Simulation summary

DFT-PBE run on Al₂TiLa₃O₉ in P4/mmm, no. 123 finished: magnetic moment = 0.05 μB per atom
rSCAN run on CsRbTiBr3I3 in C2 (remark: doubtful: it includes the strain energy of another functional's geometry) finished: formation energy = -1.63 eV per atom
DFT (r2SCAN) run on TiZrSn₂O₄S₂ in I4mm, no. 107 (remark: doubtful) finished: electron effective mass = 1.20 electron masses
hybrid DFT (HSE06) run on PbSiCS, nanosheet finished: theoretical band gap = 1.22 eV
DFT-PBEsol run on GeC3Si6 in Cm, +2% biaxial strain in the (001) plane, other dimensions held finished: density of states within about 0.2 eV of the Fermi level = 0.111 states/eV per atom, mean in-plane stress, positive in tension = 5.437 GPa
WC run on AlAuSSe in Pmn2₁, no. 31 finished: density of states within about 0.2 eV of the Fermi level = 0.205 states/eV per atom
DFT-PBEsol run on Pb₃SeTe₂ in P3̄m1, no. 164 finished: shear modulus (Hill average) = 28.02 GPa, Young's modulus (Hill average) = 70.29 GPa, elastic constant C11 = 83.85 GPa, elastic constant C12 = 22.60 GPa, elastic constant C13 = 37.17 GPa
DFT (r2SCAN) run on MnSr₂O₄ in I4/mmm, no. 139 finished: magnetic moment = 0.00 μB per atom
DFT-PBE run on Ge₂STe in R3m, no. 160 finished: volume = 24.4 Å³ per atom
DFT-PBE run on PbV₆Ge in P6̄m2, no. 187 finished: density of states within about 0.2 eV of the Fermi level = 1.244 states/eV per atom
DFT-PBE run on ZnGeO₃ in C2/c, no. 15, uniaxial strain ∥ [001]: +2.4% finished: volume = 12.8 Å³ per atom
DFT (r2SCAN) run on zinc-blende CdSe, +1.5% (111) biaxial strain finished: theoretical band gap = 0.90 eV; vs lab value: unstrained CdSe (zincblende, F-43m): band gap 1.7 eV (300 K)
HSE06@PBE run on NaH₂Sb₃O₉ in P1̄, no. 2 finished: theoretical smallest direct gap = 3.668 eV
PET-MAD-S 1.6 (machine-learned potential) run on NaSbSeTe in R3m, no. 160 finished: elastic constant C44 = 16.16 GPa, Poisson's ratio (Hill average) = 0.269, longitudinal speed of sound in a polycrystal = 3.288 km/s, transverse speed of sound in a polycrystal = 1.847 km/s, elastic Debye temperature = 199.3 K
DFT-PBE run on NiNd₂O₄ in I4/mmm, no. 139 (remark: not the ground state) finished: largest spin moment on one atom = 2.970 μB; vs lab value: NiNd2O4 (P42/ncm): ordered moment 3.2 μB (for Nd, at 1.5 K, by neutron diffraction, on a polycrystal)
HSE06@PBE run on Al₇GaN₈ in Pmm2, no. 25 finished: theoretical smallest direct gap = 4.542 eV